DFT results

compound	symmetry	case	functional	remark	theoretical smallest direct gap [eV]	observed
HfMoN2O2	C2/m	(110) surface, 7.5 Å film	DFT-PBEsol	doubtful: the cells may differ in a second way, such as a distortion that only some of them made, so their differences needn't come from the stated change	1.866	-
ordered AlP0.2As0.6Sb0.2(010) slab	Imm2, #44	4.1 Å thick film	HSEsol	-	2.140	-
NNb(110) slab	I4_1md, #109	6.1 Å thick film	DFT-PBE	doubtful: the gap is so narrow that the bands may be crossed or inverted	0.268	-
cubic Br6K2Pt(111) slab	-	6.1 Å thick film	HSE06@PBE	-	2.668	-
hexagonal-diamond Ge	P63/mmc	(11-20) surface, 6.0 Å film, hydrogen-capped	DFT-PBEsol	-	2.236	-
CdO	F-43m	(110) surface, 10.9 Å film	hybrid DFT (HSE06)	-	1.502	bulk CdO (Fm-3m): smallest direct gap 2.2 eV
Li4NH	I41/a	(001) surface, 12.3 Å film	DFT-PBEsol	-	1.259	-
MoSSe	Cm, #8	-	rev-vdW-DF2	-	1.391	-
BiSbSe2Te	R3m	sheet, 3 layers	PBEsol+D3	-	0.456	bulk BiSbSe2Te (alloy, R-3m): band gap 0.16 eV (300 K, onset of infrared transmittance)
O2Sn	-	(001) surface slab, ~8 Å thick, outermost Sn replaced by Si	hybrid DFT (HSE06)	-	2.055	-
ordered GeS0.5Te0.5(010) slab	Cm, #8	4.0 Å thick film	HSE06@PBE	-	1.579	-
InAlCTe	R3m	-	DFT-PBE	-	0.546	-
Cl6CsKSn(110) slab	F-43m, #216	3.7 Å thick film	PBE0@PBE	-	5.150	-
SSeSn	P-3m1, #164	2D sheet, 2-layer stack	DFT (LDA)	-	1.116	-
Cd4ZnS3Se2	Imm2	(100) surface, 6.2 Å film	HSE06+D3(BJ)	-	2.749	-
HfO4Si(010) slab	Cmmm, #65	16.4 Å thick film	DFT-PBE	-	1.371	-
ScInO3	R-3	(0001) surface, 14.4 Å film	DFT (LDA)	-	2.994	-
AlClO	Pmmn, #59	2D sheet, 1 ML	r2SCAN+D4	-	7.225	-
LuORbS(11-20) slab	R3m, #160	3.7 Å thick film	HSE06@PBE	-	3.822	-
ordered Sn0.5Si0.5O2(010) slab	P2_12_12, #18	9.8 Å thick film	PBE0@PBE	-	4.474	-
wurtzite CdS	P6_3mc, #186	-	HSE06@PBE	-	2.045	band gap 2.42 eV (bulk)
O2Zr(100) slab	P4_2/nmc, #137	14.3 Å thick film	HSE06@PBE	doubtful: the cells may differ in a second way, such as a distortion that only some of them made, so their differences needn't come from the stated change	5.477	O2Zr (tetragonal, P42/nmc): smallest direct gap 5.87 eV (film, nanostructure, 5 nm layers in Al2O3 nanolaminate, Al2O3 absorption subtracted, optical transmission and reflection)
Ga2PAs	-	(100) film, about 8 Å thick ({11-20} on the underlying hexagonal axes)	HSE06@PBE	-	2.445	-
Hf3Se5Te	R3, #146	2D sheet, 2-layer stack	r2SCAN+rVV10	-	1.401	-